{"formula": "PbAl2O5", "sg": "Cmcm, orthorhombic", "xc": "hybrid DFT (HSE06)", "calculated direct band gap [eV]": 3.28, "calculated band gap including spin-orbit coupling [eV]": 2.95, "calculated min. direct gap (incl. SOC) [eV]": 3.30}
{"formula": "VRhSb", "sg": "F-43m, cubic", "xc": "DFT (r2SCAN)", "average partial charge on vanadium by Bader partitioning [e]": 1.16, "average partial charge on rhodium by Bader partitioning [e]": -1.19, "average partial charge on antimony by Bader partitioning [e]": 0.02}
{"formula": "SrRu2Si2", "sg": "I4/mmm, tetragonal", "xc": "DFT (r2SCAN)", "4d-projected electron count per Ru site in the occupied bands": 7.7, "occupied Ru 4d band centre relative to E_F [eV]": -2.43, "3p-projected electron count per Si site in the occupied bands": 2.8, "occupied Si 3p band centre relative to E_F [eV]": -3.29}
{"formula": "CsCaUI6", "sg": "P-31c, trigonal", "xc": "r2SCAN+U", "on-site magnetic moment m_U [Bohr magnetons]": 2.87}
{"formula": "Na3Ni2SnO6", "sg": "P-1", "xc": "hybrid DFT (HSE06)", "calculated bandgap energy [eV]": 2.05}
{"formula": "Na3Cr2US6", "sg": "C2/m, monoclinic", "xc": "DFT (r2SCAN)", "Drude plasma frequency [eV]": 0.38, "square root of the mean-square Fermi velocity [×10⁵ m/s]": 1.29, "ρλ [×10⁻¹⁶ Ω m²]": 457, "lowest Drude plasma frequency [eV]": 0.28, "maximum plasma frequency [eV]": 0.43, "ρ_0λ along the best axis [×10⁻¹⁶ Ω m²]": 386}
{"formula": "ScTiAs", "sg": "I4/mmm, tetragonal", "xc": "DFT (r2SCAN)", "average volume per atom [Å3/atom]": 17.9}
{"formula": "NiTe6O13", "sg": "R-3, rhombohedral", "xc": "r2SCAN+U", "formation enthalpy [eV atom⁻¹]": -1.17, "measured": "formation enthalpy = -2198 kJ/mol, or -1.139 eV per atom (at 298 K, by acid-solution calorimetry)"}
{"formula": "ScMg3Pt4", "sg": "Pmma, orthorhombic", "xc": "DFT (r2SCAN)", "width of the photon-energy range with hyperbolic dispersion [eV]": 0.00, "interband ε_2 averaged over 800–2500 nm": 31}
{"formula": "Na2Ge2S5", "sg": "Cmcm, orthorhombic", "xc": "DFT (r2SCAN)", "stiffness matrix element C44 [GPa]": 5.5, "stiffness matrix element C55 [GPa]": 3.3, "stiffness matrix element C66 [GPa]": 10.7}
{"formula": "C10H10FeN12O2", "sg": "P2_1/c, monoclinic", "case": "57Fe Mössbauer spectrum", "xc": "r2SCAN+rVV10", "δ(Fe) relative to α-Fe [mm/s]": 0.47, "electric quadrupole splitting at the iron nucleus [mm/s]": 1.21, "electric field gradient V_zz at Fe [×10²¹ V/m²]": 6.90, "electric field gradient asymmetry η at the iron nucleus": 0.56}
{"formula": "K4Ni3F10", "sg": "I4/mmm, tetragonal", "xc": "r2SCAN+U", "valence-band separation E_v1 − E_v2 within the VBM spin channel [eV]": 0.00}
{"formula": "Rb2K2PuO6", "sg": "C2/m, monoclinic", "xc": "DFT (r2SCAN)", "density-of-states mass of conduction electrons [m0]": 48, "effective density of states for electrons at T = 300 K [cm^-3]": 8.2e+21, "energy separation to the next conduction band [eV]": 1.09, "hole eff. mass [m0]": 8.3, "hole density-of-states effective mass [m0]": 13, "effective DOS N_v (T = 300 K) [cm^-3]": 1.2e+21}
{"formula": "MoTe4Br", "sg": "P-1, triclinic", "xc": "DFT (r2SCAN)", "r²SCAN energy gap without spin-orbit interaction [eV]": 0.95}
{"formula": "Ce5Ru3Al2", "sg": "R3, rhombohedral", "xc": "DFT (r2SCAN)", "cerium 5d density of states at the Fermi energy per eV per cerium atom": 0.54, "cerium 4f density of states at the Fermi energy per eV per cerium atom": 1.26, "ruthenium 4d density of states at the Fermi energy per eV per ruthenium atom": 0.28, "aluminum 3p density of states at the Fermi energy per eV per aluminum atom": 0.38}
{"formula": "Fe4Co", "sg": "C2/m, monoclinic", "xc": "DFT (r2SCAN)", "formation enthalpy [eV atom⁻¹]": -0.08}